DFT results

1. In$_3$Al$_3$P$_5$As (Cm), on the lattice of In3Al3P5Sb: PBEsol (remark: without LO-TO splitting) top zone-centre optical mode 409 1/cm
2. CdZn$_2$S$_3$ (I$\bar{4}$m2), +3% biaxial strain in the (001) plane: evGW0@r²SCAN calculated energy gap 2.94 eV
3. Ga4Al2As3P3 (P3m1): HSE06 calculated minimum direct energy gap 1.819 eV, hole effective mass (harmonic mean over directions) 0.270 m₀
4. CaMgSi$_2$Al (I$\bar{4}$m2): r2SCAN (remark: doubtful: two programs disagree under PBEsol) volume per atom 19.9 Å^3/atom
5. PdNi$_4$AlP (P4/mmm): PBEsol (remark: without LO-TO splitting) top zone-centre optical mode 405 1/cm
6. VAg$_2$ (P6/mmm): MS2 (remark: not the ground state; doubtful) calculated energy gap 0.00 eV
7. ordered AlP$_{0.125}$As$_{0.625}$Sb$_{0.25}$ (R3m): r2SCAN formation energy per atom -0.51 eV per atom
8. ZnInAlSe$_2$S$_2$ (C2): PBEsol formation energy per atom -0.76 eV per atom
9. ordered In$_{0.5}$Ga$_{0.25}$Al$_{0.25}$P$_{0.75}$Sb$_{0.25}$ (Cm), -1% biaxial strain in the (001) plane: HSE06 calculated minimum direct energy gap 0.890 eV, energy relative to the unstrained structure 1.667 meV atom⁻¹, average in-plane normal stress (+ tensile, − compressive) -1.079 GPa
10. Hf$_2$PtSe$_6$ (R$\bar{3}$): r²SCAN+D3(BJ) average electron effective mass 0.66 m₀
11. CrAl (Pm-3m): SevenNet-l3i5 (machine-learned potential) (remark: not the ground state) volume per atom 13.3 Å^3/atom
12. ordered Sn$_{0.125}$Si$_{0.875}$ (P$\bar{4}$m2), -1% biaxial strain in the (001) plane: HSE06 calculated minimum direct energy gap 0.949 eV
13. NiAg4Al5 (P4/mmm): LDA density of states within about 0.2 eV of the Fermi energy 0.329 states/eV per atom
14. Pd$_3$Ni$_3$CuAu$_2$In$_3$ (P$\bar{1}$): r2SCAN mean Cu–neighbor distance (12 nearest neighbors) 2.749 Å
15. Nb4AsP3 (C2), +1.5% biaxial strain in the (001) plane, other dimensions held: r2SCAN density of states within about 0.2 eV of the Fermi energy 0.120 states/eV per atom, energy relative to the unstrained structure 10.28 meV atom⁻¹, average in-plane normal stress (+ tensile, − compressive) 6.428 GPa
16. antifluorite Mg2Ge (Fm-3m): PBEsol isotropic shear modulus μ (Hill approximation) 43.17 GPa, modulus of elasticity (Hill average) 102.0 GPa, C11 112.7 GPa, C12 23.56 GPa, C44 42.26 GPa, Poisson's ratio (Hill) 0.181; vs measured: shear modulus = 46.9 GPa (single crystal, isotropic average of measured single-crystal elastic constants), C11 = 117.9 GPa (sound velocities), C12 = 23 GPa (sound velocities), C44 = 46.5 GPa